TiNbVN3 [No. 44] was studied in PBE, where its lattice constant a equals 3.005 Å, its lattice constant b equals 4.287 Å, its lattice constant c equals 9.110 Å, its density equals 6.614 g/cm³, its mean distance to the nearest neighbour equals 2.101 Å and its shortest distance from Nb to its first shell of neighbours equals 2.144 Å.
GdNaInHg [No. 129] was studied in PET-OMat-S (machine-learned potential), where its elastic constant C44 equals 27.01 GPa, its Poisson's ratio (Hill average) equals 0.290, its longitudinal speed of sound in a polycrystal equals 2.829 km/s, its transverse speed of sound in a polycrystal equals 1.538 km/s and its elastic Debye temperature equals 171.9 K.
Cd2SnS2Se [P3m1] was studied in PBE, where its elastic constant C33 equals 28.54 GPa, its elastic constant C44 equals 14.43 GPa, its Poisson's ratio (Hill average) equals 0.342, its longitudinal speed of sound in a polycrystal equals 3.023 km/s, its transverse speed of sound in a polycrystal equals 1.481 km/s and its elastic Debye temperature equals 162.1 K.
SrPbTi2O6 [No. 38] (under biaxial strain of -3% in the (001) plane) was studied in PBEsol (remark: doubtful), where its hole mass (harmonic mean over directions) equals 1.365 m_e.
ordered Sn0.5Ge0.5 [No. 186] was studied in r2SCAN+SOC (remark: doubtful: it includes the strain energy of another functional's geometry), where its formation energy equals 0.05 eV/atom.
Within LDA, NaCl-type GaN is found to have a calculated band gap of 0.33 eV. In the lab, GaN (wurtzite, P63mc) shows a band gap of 3.4 eV (at Γ).
Within PBE, AgSe [No. 216] is found to have a lattice constant a of 5.965 Å, a density of 5.846 g/cm³ and a mean distance to the nearest neighbour of 2.583 Å.
Within PBEsol, Al6N5P [No. 156] (under biaxial strain of +2% in the (0001) plane) is found to have a calculated band gap of 0.00 eV.
Within PBE+U, Ag2Pb2Ni3O6 [No. 162] is found to have a lattice constant a of 6.163 Å and a lattice constant c of 6.125 Å.
Within LDA, CsHgSbSe3 [No. 36] (under biaxial strain of +1% in the (100) plane) is found to have a volume of 30.2 Å³/atom.
Within mBJ, beta-LiGaO2 ((010)-plane biaxial strain: +1%, cell clamped out of plane) is found to have an electron effective mass of 0.51 m_e.
ZrO2 [No. 137] (+0.5% uniaxial strain parallel to [110]) was studied in rigid-ion Morse (force field) (remark: doubtful), where its volume equals 11.0 Å³/atom. Experimentally, unstrained ZrO2 (P42/nmc) has a volume of 11.16 Å³/atom (diffraction).
TaP [No. 194] (pressure: 5 GPa) was studied in MACE-MPA-0 (machine-learned potential) (remark: without LO-TO splitting), where its highest zone-center phonon equals 401 cm-1. In the lab, TaP (non-centrosymmetric body-centred tetragonal (NbAs type), I41md) at ambient pressure shows a highest zone-centre phonon of 410.9 cm⁻¹ (single crystal, 300 K, polarized micro-Raman).
Within revPBE, PdInSn2 [P-3m1] (-1.2% biaxial strain in the (10-10) plane) is found to have a density of states within about 0.2 eV of the Fermi level of 0.392 states/eV per atom and a mean Fermi velocity of 7.522 10⁵ m/s.
Within PBEsol, δ1-MoN (remark: without LO-TO splitting) is found to have a highest zone-center phonon of 508 cm-1.
Within SCAN, Au3Ag2In2Sb3 [No. 6] is found to have a density of states within about 0.2 eV of the Fermi level of 0.317 states/eV per atom.